Simulation summary

* wz-AlN:Li,Ta with 16.7% Li and 16.7% Ta as percentages of all cation sites, zero external stress, random alloy modelled by one Al32Li8Ta8N48 SQS: r²SCAN+rVV10 (remark: not checked against measurements) a lattice parameter 3.219 Å, c 4.845 Å
* lutetium-doped GaN, hexagonal BN-like polymorph with planarity enforced, 8.33% cation-site doping, Ga44Lu4N48 SQS supercell, one configuration, coherent with wurtzite (0001) at +1% biaxial strain: GGA-PBEsol (remark: not checked against measurements) a lattice parameter 3.258 Å, c 4.965 Å
* polar Pca2₁ HfO2 containing Sr on 6.25% of cation sites together with compensating O-site vacancies on 3.12% of O sites, film orientation (111), -2% biaxial strain, Hf30Sr2O62 simulation cell, one quasi-random structure: r²SCAN+rVV10 (remark: not checked against measurements) a lattice parameter 5.220 Å, unit-cell dimension along the b axis 4.992 Å, c 5.071 Å
* hexagonal AlN (layered, sheets fixed flat) with an average B cation-site occupancy of 8.33% and the dopants limited to every second layer perpendicular to c, unstrained Al44B4N48 supercell: r²SCAN+rVV10 (remark: not checked against measurements) a lattice parameter 3.228 Å, c 4.213 Å
* rock salt Al0.67Sc0.33N with Be on 6.25% of the cation sites and compensating vacancies on 2.08% of the N sites, stress-free, one quasi-random Al29Sc16Be3N47 cell: GGA-PBEsol (remark: not checked against measurements) a lattice parameter 4.211 Å
* oxygen-deficient ferroelectric o-phase HfO2 (Pca2_1), uncompensated, O-site vacancy fraction 1.56%, (111) film, biaxial misfit strain -2%, Hf32O63 computational cell: LDA (remark: not checked against measurements) a lattice parameter 5.134 Å, unit-cell dimension along the b axis 4.939 Å, c 4.956 Å
* scandium-doped GaN, hexagonal BN-like polymorph with planarity enforced, 20.8% cation-site doping, zero external stress, random alloy modelled by one Ga38Sc10N48 SQS: GGA-PBEsol a lattice parameter 3.400 Å, c 4.588 Å
* perovskite BaTiO3 with 5 Ca for Ba in 8 formula units, one quasi-random cell, stress-free, space group Pmm2, pseudocubic axes a ≤ b ≤ c: LDA (remark: not checked against measurements) unit cell parameter a 3.818 Å, length of lattice vector b 3.829 Å, lattice constant c 3.918 Å, volume per f.u. 57.29 Å³
* ZrNi2Si2 (#139): RPBE unit-cell parameter a 3.7946 Å, lattice constant c 9.8017 Å [measured: a = 3.75, c = 9.68 Å (diffraction)]
* polar Pca2₁ Hf0.5Zr0.5O2 containing Sc on 6.25% of cation sites together with compensating O-site vacancies on 1.56% of O sites, film orientation (001), +2% biaxial strain, Hf15Zr15Sc2O63 simulation cell, one quasi-random structure: GGA-PBEsol (remark: not checked against measurements) a lattice parameter 5.338 Å, unit-cell dimension along the b axis 5.135 Å, c 5.006 Å
* perovskite SrTiO3 with 1 Ti replaced by Zr in a supercell of 4 formula units, (001) epitaxial film at a biaxial misfit strain of -3%, P4 phase, pseudocubic axes chosen so that a ≤ b: GGA-PBEsol (remark: not checked against measurements; for one orientation of the dopants) unit cell parameter a 3.829 Å, length of lattice vector b 3.829 Å, lattice constant c 4.077 Å, volume per f.u. 59.77 Å³, average bond angle at the anions bridging octahedra 165.8 °
* rutile TiO2 with 3 Te for Ti in 8 formula units, one quasi-random cell, stress-free, space group C2, the ideal rutile cell's axes a ≤ b: r²SCAN+rVV10 (remark: not checked against measurements) unit cell parameter a 4.839 Å, length of lattice vector b 4.839 Å, lattice constant c 3.117 Å, volume per f.u. 36.42 Å³, largest deviation of α, β or γ from 90° 3.4 °
* MgNi6Ge6 (P6/mmm): r²SCAN unit-cell parameter a 5.041 Å, lattice constant c 7.792 Å
* MoSi2-type Ti2Zn (#139): GGA-PBEsol unit-cell parameter a 2.961 Å, lattice constant c 10.737 Å [measured: a = 3.036, c = 10.678 Å (C11_b (MoSi2 type))]
* wz-AlN:Mg,Hf with 25% Mg and 25% Hf as percentages of all cation sites, zero external stress, random alloy modelled by one Al24Mg12Hf12N48 SQS: HSE (remark: not checked against measurements) a lattice parameter 3.326 Å, c 4.987 Å
* AlN in the NaCl (B1) structure containing 25% erbium on the metal sites, zero external stress, random alloy modelled by one Al36Er12N48 SQS: GGA-PBEsol (remark: not checked against measurements) a lattice parameter 4.302 Å
* Pca2₁ HfO2 with Y on 12.5% and Nb on 12.5% of the cation sites, zero external stress, random alloy modelled by one Hf24Y4Nb4O64 SQS: GGA-PBEsol (remark: not checked against measurements) a lattice parameter 5.245 Å, unit-cell dimension along the b axis 5.038 Å, c 5.066 Å
* polar orthorhombic (Pca21) Hf0.5Zr0.5O2 with Mg on 6.25% of the cation sites and compensating vacancies on 3.12% of the O sites, (001) film at -2% biaxial strain, one quasi-random Hf15Zr15Mg2O62 cell: r²SCAN+rVV10 (remark: not checked against measurements) a lattice parameter 5.116 Å, unit-cell dimension along the b axis 4.944 Å, c 5.142 Å
* cadmium-doped ZnO, hexagonal BN-like polymorph with planarity enforced, 4.17% cation-site doping, zero external stress, random alloy modelled by one Zn46Cd2O48 SQS: LDA (remark: not checked against measurements) a lattice parameter 3.387 Å, c 4.440 Å
* polar Pca2₁ ZrO2 containing Nd on 6.25% of cation sites together with compensating O-site vacancies on 1.56% of O sites, film orientation (001), +2% biaxial strain, Zr30Nd2O63 simulation cell, one quasi-random structure: LDA (remark: not checked against measurements) a lattice parameter 5.339 Å, unit-cell dimension along the b axis 5.140 Å, c 5.001 Å
* wurtzite Al0.250Ga0.750N, 180° domain wall, (10-10) wall plane, IDB* zigzag wall, one random alloy configuration, 216-site supercell: r²SCAN+rVV10 single-domain lattice constant a 3.157 Å, c-axis lattice parameter (single domain) 5.130 Å
* Sr-doped zinc-blende ZnO (4.17% of cations replaced), zero external stress, random alloy modelled by one Zn46Sr2O48 SQS: r²SCAN+rVV10 (remark: not checked against measurements) a lattice parameter 4.574 Å
* Zr2Ag (#139): r²SCAN unit-cell parameter a 3.257 Å, lattice constant c 12.044 Å [measured: a = 3.246, c = 12.004 Å (MoSi2 type)]
* Li2Pd (P6/mmm): RPBE (remark: the lattice has imaginary phonons at 295 K in one or more functionals) unit-cell parameter a 4.3122 Å, lattice constant c 2.7453 Å [measured: a = 4.227, c = 2.732 Å (diffraction)]